Task: estimate the DFT-r2SCAN result for InMnF$_3$(100) surface [Ama2] (4.1 Å thin film) (remark: not the ground state).
Answer: largest atomic spin magnetic moment 4.193 μB

Task: estimate the DFT-PBEsol result for NdSBr [P2$_1$/c].
Answer: largest atomic spin magnetic moment 3.028 μB

Q: What does DFT-HSE06 give for a two-dimensional (2D) nanosheet of Co$_3$NiO$_8$ [R$\bar{3}$m] (1-layer-thick film)?
A: The largest atomic spin magnetic moment is 1.087 μB.

Task: estimate the HISS result for CoPdNi$_2$ [P3m1] (remark: doubtful: the cells may be in different spin or electronic states, so their differences needn't come from the stated change).
Answer: largest atomic spin magnetic moment 1.897 μB

Q: What does DFT-HSE06 give for CoPd(11$\bar{2}$0) surface [P$\bar{6}$m2] (4.0 Å thin film)?
A: The largest atomic spin magnetic moment is 2.497 μB.

Q: What does vdW-DF2 give for perovskite KNiF3 [Pm-3m]?
A: The largest atomic spin magnetic moment is 1.586 μB.
Experiment gives it an ordered moment of 2.2 μB (perovskite, for Ni).

Q: What does DFT-r2SCAN give for Mg₂CuTeO₆ [P1]?
A: The largest atomic spin magnetic moment is 0.697 μB.

Task: estimate the DFT-r2SCAN result for a substitutional Mo impurity at the Al site (MoAl) in alpha-silver aluminate (1-in-7 replacement) (remark: doubtful: two programs disagree under PBEsol).
Answer: largest atomic spin magnetic moment 2.424 μB

Task: estimate the r2SCAN+rVV10 result for the (11$\bar{2}$0) surface of potassium hexafluoroiridate(V) (KIrF$_6$) [R$\bar{3}$m] (7.6 Å thin film).
Answer: largest atomic spin magnetic moment 1.053 μB

Q: What does HISS give for a neutral Se vacancy (site 1 of 4) in Mn3Se4Te2 [P3m1] (36-atom cell)?
A: The largest atomic spin magnetic moment is 4.212 μB.

Task: estimate the DFT-r2SCAN result for K4NiO4 [C2/m].
Answer: largest atomic spin magnetic moment 0.964 μB

Task: estimate the DFT-r2SCAN result for the (100) surface of CrBO4 [I-4] (4.6 Å film).
Answer: largest atomic spin magnetic moment 1.110 μB

Q: What does sX-LDA give for MnSbS$_2$Cl(010) surface [Pnma] (5.7 Å thin film) (remark: not the ground state)?
A: The largest atomic spin magnetic moment is 4.699 μB.

Task: estimate the rMS-RPBEl result for CaCrP$_2$O$_7$ [P$\bar{1}$] (remark: not the ground state).
Answer: largest atomic spin magnetic moment 3.726 μB

Task: estimate the DFT (LDA) result for MnBiS$_2$Br(100) surface [C2/m] (12.5 Å thin film) (remark: not the ground state).
Answer: largest atomic spin magnetic moment 4.529 μB

Task: estimate the r2SCAN+D3(BJ) result for a substitutional vanadium impurity at the Hf site in NaBiHf$_2$O$_6$ [C2/m] (1-in-6 replacement) (remark: doubtful: differences from other cells or methods may come from unequal k-meshes, smearings or other settings).
Answer: largest atomic spin magnetic moment 0.768 μB

Q: What does DFT-HSE06 give for Cr4AgZnS8 [F-43m]?
A: The largest atomic spin magnetic moment is 2.911 μB.

Task: estimate the DFT-r2SCAN result for Rb$_2$CuF$_5$ [P4/mmm].
Answer: largest atomic spin magnetic moment 1.156 μB

Task: estimate the r2SCAN+D3(BJ)-ATM result for La substituting for V in scheelite-type LuVO4 [I41/a] (12.5% La) (remark: doubtful: the cell's symmetry or starting geometry may have kept it from a lower structure).
Answer: largest atomic spin magnetic moment 0.340 μB

Q: What does GAM give for NaLa$_2$RuO$_6$ [P2$_1$/c] (remark: not the ground state)?
A: The largest atomic spin magnetic moment is 2.034 μB.
In the lab, it shows an ordered moment of 1.87 μB (monoclinic double perovskite, for Ru, 4 K, neutron powder diffraction).

Task: estimate the HLE17 result for Si substituting for As in AsOF [Cc] (1 in 12) (remark: doubtful: differences from other cells or methods may come from unequal k-meshes, smearings or other settings).
Answer: largest atomic spin magnetic moment 0.380 μB

Q: What does DFT-HSE06 give for CsK$_2$OsO$_4$(100) surface [I$\bar{4}$m2] (12.8 Å thin film)?
A: The largest atomic spin magnetic moment is 0.421 μB.

Q: What does DFT-r2SCAN give for VCu$_3$O$_6$(110) surface [Cmc2$_1$] (13.2 Å thin film)?
A: The largest atomic spin magnetic moment is 0.662 μB.

Q: What does DFT-HSE06 give for BaCuCrTe$_3$(010) surface [P2$_1$/m] (4.2 Å thin film)?
A: The largest atomic spin magnetic moment is 3.595 μB.